AlBNP [P-6m2], -3% uniaxial strain along [11-20]; PBE+D3(BJ) (remark: doubtful: the gap is so narrow that the bands may be crossed or inverted); theoretical electronic band gap: 0.12 eV
In$_{2}$Al$_{4}$N$_{3}$Sb$_{3}$ [P3m1]; r2SCAN+SOC; theoretical electronic band gap: 0.00 eV
CdZnAsCl [R3m], external pressure of 1 GPa; TPSS; theoretical electronic band gap: 0.00 eV
calcium fluoride [Fm$\bar{3}$m], under biaxial strain of -0.5% in the (111) plane; GW (G0W0@PBE); theoretical electronic band gap: 10.96 eV [lab value: unstrained CaF2 (fluorite, Fm-3m): band gap = 12.11 eV (298 K)]
Y$_{2}$AlInN$_{4}$ [I$\bar{4}$m2]; GGA-PBE; theoretical electronic band gap: 1.63 eV
pyrochlore bismuth stannate [Fd$\bar{3}$m], external pressure of 1.5 GPa; HSE06@PBE; theoretical electronic band gap: 3.84 eV [lab value: Bi2Sn2O7 (phase not stated) at ambient pressure: optical gap = 2.79 eV (powder, direct-transition Tauc plot, UV-vis diffuse reflectance)]
BiIr₂NbS₈ [Pmn2₁], +2% (001) biaxial strain; PBE0 (remark: doubtful: the step to a band edge, which was taken from another method's bands, may not hold here); theoretical electronic band gap: 1.18 eV
diamond (carbon); SCC-DFTB (tight binding); theoretical electronic band gap: 6.94 eV [lab value: band gap = 5.47 eV (diamond)]